At the DFT-PBE level, hexagonal WC (P-6m2) shows a minimum optical phonon frequency ω_min at the Γ point (imaginary modes negative) of 578.1 cm-1.
According to PBEsol+D3, As₃In₄Sb (Amm2) (-4.5% biaxial strain in (001), no Poisson relaxation) has a calculated VBM–CBM gap of 0.00 eV.
According to DFT-PBEsol, B2 MnPd (Pm-3m) (remark: not the ground state; doubtful) has a mean Fermi speed of 4.861 10⁵ m/s.
According to DFT-r2SCAN, Bi₂NiO₆Pb (R3) (remark: doubtful: it includes the strain energy of another functional's geometry) has a heat of formation of -1.19 eV/atom.
According to DFT-PBE, As₂In₅P₂Sb (Imm2) (biaxial ε∥ = -1.5%, (001) plane) has a volume per atom of 29.1 A^3/atom.
At the DFT-PBE level, GaMn₂Sn₂ (Cmce) shows a lattice parameter a of 5.632 Å, a lattice constant b of 18.53 Å and a c-axis lattice parameter of 6.662 Å.
At the GFN1-xTB (tight binding) level, As₃Ga₄P (Amm2) (remark: without LO-TO splitting) shows a highest optical phonon frequency at Γ of 293 cm-1.
According to DFT (LDA), Ge₂PbSi (Pmm2) has a compression modulus of 62 GPa.
At the MACE-MPA-0 (machine-learned potential) level, Hf3Sb2S3 (P-62m) shows a volume per atom of 22.5 A^3/atom.
According to GW (G0W0@PBEsol), AlGaN₂ (R3m) (at the lattice parameters of InAlN₂) has a calculated VBM–CBM gap of 2.36 eV.
According to HSE06@PBE, a free-standing 2D crystal of SSe₃W₂ (in-plane uniaxial ε = +3%, ⊥ shortest lattice translation) has a calculated VBM–CBM gap of 1.92 eV.
At the MACE-MPA-0 (machine-learned potential) level, MoW₃ (Cmmm) shows a heat of formation of 0.00 eV/atom.
According to PBE0@PBE, B₃Ga₃In₂N₈ (Pm) has a calculated minimum direct band gap of 2.223 eV.
At the PET-MAD-S 1.6+D3(BJ) (machine-learned potential) level, Ge₅N₈Si (F4̄3m) (biaxial ε∥ = -1%, (001) plane) shows a volume per atom of 9.4 A^3/atom.
According to DFT-r2SCAN, Sn2SiGeO8 (I-4) (remark: doubtful: it includes the strain energy of another functional's geometry) has a heat of formation of -2.04 eV/atom.
At the DFT-PBEsol level, B1 silicon carbide (+2.4% uniaxial deformation along [111]) shows an electronic DOS in a window of about ±0.2 eV centered on the Fermi energy of 0.157 states/eV per atom, a mean Fermi speed of 5.494 10⁵ m/s, an E_strain of 10.20 meV/atom and a uniaxial stress (tension positive) of 15.53 GPa.
According to DFT-r2SCAN, Cr₂O₆PbSn (P4mm) has a magnetization M of 0.40 μB per atom.
According to rVV10, C₂GePb₂ (R3m) (under 6 GPa) has a volume per atom of 20.2 A^3/atom.
According to MACE-MPA-0 (machine-learned potential), Cu₃Ni₃Sn₂ (Pm) has a volume per atom of 13.6 A^3/atom.
At the DFT (LDA) level, cubic perovskite barium ruthenate (Pm3̄m) shows an electronic DOS in a window of about ±0.4 eV centered on the Fermi energy of 0.705 states/eV per atom, a spin polarization near EF of 2.49 % and a max. atomic spin moment ms of 1.025 μ_B.
According to MACE-MPA-0 (machine-learned potential), In₃P₂Sb (P3m1) has a VRH shear modulus G of 20.36 GPa, an aggregate Young's modulus Y (VRH) of 54.18 GPa, a c11 of 86.29 GPa, a c12 of 39.70 GPa, a c13 of 34.65 GPa and a c33 of 89.13 GPa.
At the PET-MAD-S 1.6 (machine-learned potential) level, HgZn4S5 (I-4m2) shows a compression modulus of 71 GPa.
According to PET-OMAD-S (machine-learned potential), Ti2Al3C4 (P63/mmc) has a volume per atom of 10.7 A^3/atom.
At the DFT-r2SCAN level, HfMoN₅Nb₂Zr (Imm2) shows an electronic DOS in a window of about ±0.2 eV centered on the Fermi energy of 0.344 states/eV per atom.
At the rev-vdW-DF2 level, rock salt gallium nitride shows a compression modulus of 207 GPa. Experiment gives it a bulk modulus of 208 GPa (rock salt, high-pressure phase, bulk sample, high-pressure X-ray diffraction).
According to HSE06@PBE, CdZnSSe (P3m1) (+1.5% biaxial strain in the (11-20) plane) has a calculated minimum direct band gap of 1.483 eV. Experiment gives Cd0.5Zn0.5S0.5Se0.5 (wurtzite, P63mc) a band gap of 2.43 eV (film, 300 K, optical transmission).
At the DFT-PBE level, half-Heusler BiCoZr shows a calculated minimum direct band gap of 1.700 eV.
At the PBE+D3(BJ) level, S₂SiTi (Pmm2) shows a longest Ti bond length in the first coordination shell of 2.517 Å.
According to DFT-PBE, La2GaYO6 (R-3) (remark: without LO-TO splitting) has a highest optical phonon frequency at Γ of 631 cm-1.
At the SevenNet-0 (machine-learned potential) level, Ta2O5 (Pmm2) (+3% shear strain between [100] and [001]) (remark: doubtful) shows an E_strain of 2.284 meV/atom and a shearing stress of 2.033 GPa.
At the r²SCAN+D3(BJ) level, Y-123 (Ba₂Cu₃O₇Y) (biaxial ε∥ = +1%, (001) plane) shows a calculated VBM–CBM gap of 0.00 eV.
According to PET-OMat-S (machine-learned potential), Mg₅SSe₇Zn₃ (R3m) (remark: without LO-TO splitting) has a highest optical phonon frequency at Γ of 362 cm-1.